First-principles data

The (010) face of BiSn2Au3 (space group P21/m) (8.4 Å film) was studied in DFT-LDA (remark: doubtful: it includes the strain energy of another functional's geometry), where its γ_surf equals 0.77 J/m^2. V2MoSe6 (space group P-1) was studied in r2SCAN+SOC, where its mean density of states in a window of roughly ±0.4 eV centred on EF equals 0.409 states/eV per atom. Within r2SCAN meta-GGA, the (11-20) face of GaInPSb (space group P3m1) (6.3 Å film) is found to have a theoretical minimum vertical band gap of 0.909 eV. Within PET-OMat-S (machine-learned potential), CoCu5Sn6 (space group R-3) is found to have a Hill shear modulus of 30.17 GPa, a Hill Young's modulus EH of 80.63 GPa, an elastic stiffness c11 of 114.7 GPa, an elastic stiffness c12 of 75.30 GPa, an elastic stiffness c13 of 57.71 GPa and an elastic stiffness c33 of 128.8 GPa. Within DFT (PBEsol), the (100) face of Ir8Fe3 (space group C2/m) (12.2 Å film) is found to have a ⟨dNN⟩ of 2.582 Å, a z_max − z_min of the slab's atomic positions of 11.48 Å and a shortest interatomic distance of 2.517 Å. Within DFT (PBEsol), the (010) face of Bi2O3 (space group Pbcn) (10.4 Å film) is found to have a γ_surf of 0.27 J/m^2. The (010) face of Cd2BaCs2O4 (space group C2/m) (5.9 Å film) was studied in HSE06 hybrid DFT, where its ionization potential (IP) equals 4.30 eV. Within DFT-LDA, Ga6Pt4La (space group P-6m2) is found to have a mean density of states in a window of roughly ±0.4 eV centred on EF of 0.388 states/eV per atom. Within DFT (PBEsol), LaFe4Cu3O12 (space group Im-3) is found to have a mean density of states in a window of roughly ±0.4 eV centred on EF of 0.569 states/eV per atom, a spin polarization near EF of -23.69 % and a maximum spin magnetic moment on a single atom of 2.272 Bohr magnetons. Experiment gives it an ordered moment of 4.03 μB (for Fe, 50 K, neutron powder diffraction). Within PET-OMat-S (machine-learned potential), a zinc atom occupying a cadmium lattice site in HgCdS2 (space group I-42d) (1 in 8) is found to have a substitution energy of -0.24 eV. A bismuth atom occupying a tellurium lattice site (site 3 of 3) in Nb2Hf2S5Te3 (space group Pm) (1 in 6) was studied in r2SCAN+D3(BJ), where its a-axis length equals 6.211 Å, its unit cell dimension b equals 3.572 Å, its cell length c equals 13.17 Å, its avg. dopant–NN distance (3 neighbors) equals 2.970 Å and its change in average atomic volume equals -0.020 %. La substituting for Ba in Ba2BiTaO6 (space group R-3) (1 in 8) was studied in DFT-LDA (remark: doubtful: it includes the strain energy of another functional's geometry), where its substitution energy equals 0.42 eV. Within mBEEF, a bismuth atom occupying a molybdenum lattice site (site 1 of 3) in VMo3S3Te5 (space group P1) (1 in 6) (remark: doubtful: it includes the strain energy of another functional's geometry) is found to have a substitution energy of 4.06 eV. Within HISS, BiAg5Mg4 (space group P4/mmm) is found to have a theoretical electronic band gap of 0.00 eV. Within EV93, a two-dimensional structure of VMg2I6 (space group C2/m) (2 layers) is found to have a net magnetic moment μ of 0.33 μ_B/atom. Within r2SCAN meta-GGA, AlCuAg (space group I4mm) is found to have a formation enthalpy of -0.09 eV atom⁻¹. The (110) face of Ti3HfSi4 (space group Pmc21) (8.3 Å film) was studied in r2SCAN+rVV10, where its theoretical electronic band gap equals 0.00 eV. VLiSe2 (space group R3m) was studied in SCAN+rVV10, where its CBM effective mass equals 0.99 m0. Mn substituting for Mo in α-MoO3 (space group Pnma) (25% Mn) was studied in revPBE0, where its theoretical largest spacing between adjacent energy levels near the Fermi level equals 2.396 eV, its theoretical energy separation between the highest filled and lowest empty states equals 2.396 eV, its net μ_spin per cell equals 1 Bohr magnetons and its maximum spin magnetic moment on a single atom equals 1.325 Bohr magnetons. Experimentally, undoped MoO3 (orthorhombic layered, Pnma) has a band gap of 3.0 eV. The (110) face of Al4Pd5Ta (space group P4/mmm) (8.4 Å film) was studied in optPBE-vdW, where its mean density of states in a window of roughly ±0.2 eV centred on EF equals 0.504 states/eV per atom. AgScFr2Cl6 (space group Fm-3m) was studied in HSE06 hybrid DFT, where its atomic volume equals 29.9 Å3/atom. The (110) face of Cu3RuY4 (space group P4/mmm) (4.8 Å film) was studied in HSE06 hybrid DFT, where its theoretical electronic band gap equals 0.00 eV. A sulfur atom occupying a nitrogen lattice site in AlZr3N (space group Cmcm) (1 in 6) was studied in r2SCAN meta-GGA, where its mean density of states in a window of roughly ±0.4 eV centred on EF equals 0.531 states/eV per atom. Within r2SCAN meta-GGA, RhYGe (space group Pnma) is found to have a formation enthalpy of -1.06 eV atom⁻¹. Hf6TeS (space group I222) was studied in r2SCAN meta-GGA, where its formation enthalpy equals -0.55 eV atom⁻¹. The (110) surface of YZr2Zn (space group P4mm) (4.6 Å film) was studied in HSE06 hybrid DFT, where its theoretical electronic band gap equals 0.00 eV. Within DFT (PBEsol), Bi substituting for Ge (site 1 of 2) in hexagonal Pd2Ge (space group P-62m) (11.1% Bi) (remark: doubtful: it relaxed to a cell whose proportions differ from the given one's by over 8%) is found to have a mean density of states in a window of roughly ±0.4 eV centred on EF of 0.233 states/eV per atom. Mo2WTa3 (space group Cmmm) was studied in PET-OMAD-S (machine-learned potential), where its Hill shear modulus equals 63.12 GPa, its Hill Young's modulus EH equals 173.1 GPa, its isotropic Poisson ratio (VRH) equals 0.371, its polycrystalline P-wave velocity equals 4.460 km/s, its transverse elastic wave velocity in the polycrystal equals 2.019 km/s and its Debye temperature from elastic constants equals 266.7 K. A two-dimensional structure of UNI (space group P4/nmm) (1 layer) was studied in r2SCAN+D3(BJ) (remark: doubtful), where its work function φ equals 4.43 eV. Within DFT (PBEsol), the (001) face of Al2Ru (space group Fddd) (4.4 Å film) is found to have a γ_surf of 2.03 J/m^2. Within HSE12s, Sm2CrMoO8 (space group I-4m2) is found to have a mean density of states in a window of roughly ±0.4 eV centred on EF of 0.269 states/eV per atom, a spin polarization near EF of 99.99 % and a maximum spin magnetic moment on a single atom of 5.376 Bohr magnetons. Li substituting for Ga (4-fold site) in Sr2Pt4Ga3Bi (space group C222) (1 in 9) was studied in BLYP, where its mean density of states in a window of roughly ±0.4 eV centred on EF equals 0.452 states/eV per atom.